Calculated properties

At the DD-RSH-CAM level, As₄BeCdSn₂ (I4̄) shows a calculated largest energy gap near the Fermi level of 0.740 eV and a calculated occupied-unoccupied gap of 0.740 eV.
At the HSE06+D3(BJ) level, I₄Te (P1̄) shows a calculated largest energy gap near the Fermi level of 2.142 eV and a calculated occupied-unoccupied gap of 2.142 eV.
According to HISS, W4STe7 (Cm) has a calculated largest energy gap near the Fermi level of 1.078 eV and a calculated occupied-unoccupied gap of 1.078 eV.
According to optPBE-vdW, a Ge-for-Si substitution (Ge_Si) (site 5 of 5) in C₈Si₇Sn (Pmm2) (3.57% Ge) has a calculated largest energy gap near the Fermi level of 1.162 eV and a calculated occupied-unoccupied gap of 1.162 eV.
At the DFT-LDA level, an As-for-N substitution (As_N) (7-fold site) in Ca₂Li₄MgN₆Si₂ (C2/m) (16.7% As) shows a calculated largest energy gap near the Fermi level of 2.268 eV and a calculated occupied-unoccupied gap of 2.268 eV.
According to r²SCAN+D3(BJ)-ATM, neutral interstitial H (Hᵢ) in Cd₂SSe (R3m) (48-atom cell) has a calculated largest energy gap near the Fermi level of 1.009 eV and a calculated occupied-unoccupied gap of 0.000 eV.
At the HSE12s level, a Ge-for-Ga substitution (Ge_Ga) (site 1 of 2) in CdGa₂Se₂Te₂ (P1) (1 in 10) shows a calculated largest energy gap near the Fermi level of 0.953 eV, a calculated occupied-unoccupied gap of 0.546 eV, a M_tot per cell of 1 μ_B and a largest local spin magnetic moment μ_spin of 0.140 μ_B.
At the HSE06 hybrid DFT level, a Si-for-In substitution (Si_In) in CrInO₆Sr₃ (R3̄c) (1 in 4) (remark: not the ground state; doubtful: the moment doesn't fit the electron count, so bands are partly filled on this k-mesh) shows a calculated largest energy gap near the Fermi level of 3.293 eV, a calculated occupied-unoccupied gap of 0.000 eV, a M_tot per cell of 12 μ_B and a largest local spin magnetic moment μ_spin of 2.582 μ_B.
According to HSEsol+SOC, a neutral Zr vacancy in ZrNbO4 (C2/m) (36-atom cell) has a calculated largest energy gap near the Fermi level of 3.149 eV and a calculated occupied-unoccupied gap of 1.518 eV.
At the HSE06 hybrid DFT level, a Cs-for-K substitution (Cs_K) in Bi₂KMg₂Rb (P4mm) (1 in 4) shows a calculated largest energy gap near the Fermi level of 0.879 eV and a calculated occupied-unoccupied gap of 0.879 eV.
At the ωB97X level, a Rh-for-Cu substitution (Rh_Cu) in delafossite CuGaO₂ (R3̄m) (7.69% Rh) (remark: doubtful) shows a calculated largest energy gap near the Fermi level of 6.357 eV. As measured, undoped CuGaO2 (R-3m) has a band gap of 2.55 eV (powder, optical absorption).
According to HSE06 hybrid DFT, CN₂O₂Y₂ (P6₃/mmc) has a calculated largest energy gap near the Fermi level of 5.188 eV and a calculated occupied-unoccupied gap of 5.188 eV.
According to PBEsol+D3(BJ), Cd substituting for Ga (4-fold site) in MgZnGa4O8 (R3m) (1 in 16) has a calculated largest energy gap near the Fermi level of 2.381 eV and a calculated occupied-unoccupied gap of 0.000 eV. Measurements on undoped Zn0.5Mg0.5Ga2O4 (alloy, spinel, Fd-3m) find an optical gap of 4.75 eV (single crystal, 298 K, direct, from α² extrapolation, optical absorption).
At the HISS level, a neutral K interstitial (Kᵢ) in K₂Mn₃S₄ (P2/c) (36-atom cell) (remark: not the ground state) shows a calculated largest energy gap near the Fermi level of 2.929 eV, a M_tot per cell of 61 μ_B and a largest local spin magnetic moment μ_spin of 4.511 μ_B.
At the r2SCAN meta-GGA level, MgS (P6₃mc) shows a calculated largest energy gap near the Fermi level of 4.156 eV and a calculated occupied-unoccupied gap of 4.156 eV.
According to HSE06 hybrid DFT, Sc substituting for In (site 2 of 2) in CdIn2Se4 (Fmm2) (1 in 8) has a calculated largest energy gap near the Fermi level of 1.922 eV and a calculated occupied-unoccupied gap of 1.922 eV. In experiments on undoped CdIn2Se4 (phase not stated), the band gap is 1.55 eV (298 K).